1. tetragonal Sr2TeH2 [No. 139]: r2SCAN-L E_f -1.17 eV atom⁻¹
2. monoclinic SnGeSi2O8 [No. 12]: PBEsol ε(0) 13.5
3. monoclinic Ca3AlGa2Si2TaO14 [No. 5]: PBE0 theoretical band gap 6.81 eV
4. orthorhombic RuY2P [No. 38]: PET-OMAD-S (machine-learned potential) (remark: without LO-TO splitting) highest phonon wavenumber at q = 0 (without LO–TO splitting) 307 1/cm
5. rhombohedral ScCsSeTe [No. 160]: LDA theoretical minimum direct band gap 1.232 eV
6. orthorhombic PtNbSi [No. 62]: MGGAC D(E) averaged from about 0.4 eV below to about 0.4 eV above E_F 0.522 states/eV per atom
7. orthorhombic MgCa2AsSb [No. 36], under 4 GPa pressure: PBEsol lowest Γ-point phonon frequency excluding acoustic modes (imaginary reported as negative) 60.79 1/cm
8. tetragonal GaInNa2Te4 [No. 121]: PET-MAD-S 1.6 (machine-learned potential) lowest Γ-point phonon frequency excluding acoustic modes (imaginary reported as negative) 43.22 1/cm
9. trigonal BeCd3S3Te [No. 156]: PBEsol K_0 56 GPa
10. cubic dizirconium carbide: rMS-RPBEl mean atomic volume 17.5 Å³ per atom
11. orthorhombic Lu2BaO4 [No. 63]: HSEsol theoretical minimum direct band gap 4.328 eV
12. monoclinic Ga5NPAs3 [No. 8]: r2SCAN0+SOC mean atomic volume 19.2 Å³ per atom
13. rhombohedral SnPbSSe [No. 166]: r2SCAN mean atomic volume 26.9 Å³ per atom
14. rhombohedral TiScN2 [No. 166]: LDA E_f -2.57 eV atom⁻¹
15. rhombohedral ZnBaS2O8 [No. 148]: MACE-MPA-0 (machine-learned potential) K_0 53 GPa
16. MgAu2SiSe4 [Pmn21]: PBEsol (remark: doubtful) directionally averaged hole effective mass (harmonic mean) 0.542 m_0
17. monoclinic Zn4BeSe2Te3 [No. 8], under 2 GPa pressure: DD-r2SCANH theoretical minimum direct band gap 2.624 eV
18. orthorhombic Ca6PdSb2Au3 [No. 71]: r2SCAN+D3(BJ) mean atomic volume 24.5 Å³ per atom
19. tetragonal GaAgMg2Te4 [No. 121], under uniaxial strain of +4.5% in the [001] direction: AM05 lowest Γ-point phonon frequency excluding acoustic modes (imaginary reported as negative) 38.84 1/cm
20. Al3P2Sb [P3m1], -0.8% uniaxial strain along [11-20]: PBEsol (remark: without LO-TO splitting) highest phonon wavenumber at q = 0 (without LO–TO splitting) 433 1/cm
21. tetragonal CuPS3 [No. 136], under 6 GPa pressure: DD-RSH-CAM theoretical band gap 2.30 eV [experimental value: CuPS3 (P42/mnm) at ambient pressure: band gap = 2.2 eV (298 K, UV-vis diffuse reflectance)]
22. SnGeO2 [P4/nmm], +1% uniaxial strain along [100]: rVV10 (remark: without LO-TO splitting) highest phonon wavenumber at q = 0 (without LO–TO splitting) 505 1/cm
23. tetragonal Ru2Ge3, biaxially strained by +3% in the (001) plane: HSE06 mean atomic volume 15.6 Å³ per atom [experimental value: unstrained Ru2Ge3 (P-4c2): volume = 14.76 Å³/atom (diffraction)]
24. orthorhombic Sn2Zn2SSe2Te [No. 25]: PBEsol D(E) averaged from about 0.2 eV below to about 0.2 eV above E_F 0.252 states/eV per atom
25. orthorhombic ordered Ga0.5Al0.5N [No. 59], biaxially strained by -1% in the (100) plane: evGW0@PBEsol theoretical minimum direct band gap 3.929 eV
26. tetragonal Li2KF3 [No. 139], using the RbLi2F3 cell parameters: PBEsol ε(0) 12.3
27. orthorhombic Zn2HgTe3 [No. 44]: HSE06 theoretical band gap 1.28 eV
28. tetragonal Na2Rb2SeTe [No. 99]: PBEsol lowest Γ-point phonon frequency excluding acoustic modes (imaginary reported as negative) 52.76 1/cm, one-third of the trace of the high-frequency dielectric tensor 4.191, long-wavelength refractive index n_∞ averaged over polarisation directions 2.047, Δn (n_e − n_o) -0.018
29. SnPt3Se8 [C2/m]: r2SCAN+D3(BJ) mean atomic volume 22.5 Å³ per atom
30. monoclinic Cu2BaSiSe2Te2 [No. 5]: TASK m_e* 0.50 m_0
31. K2NaOI [P4/mmm]: TASK (remark: doubtful) directionally averaged hole effective mass (harmonic mean) 2.056 m_0
32. NaScBi2O6 [R3], +3% biaxial strain in the (0001) plane, other dimensions held: r2SCAN (remark: without LO-TO splitting) highest phonon wavenumber at q = 0 (without LO–TO splitting) 525 1/cm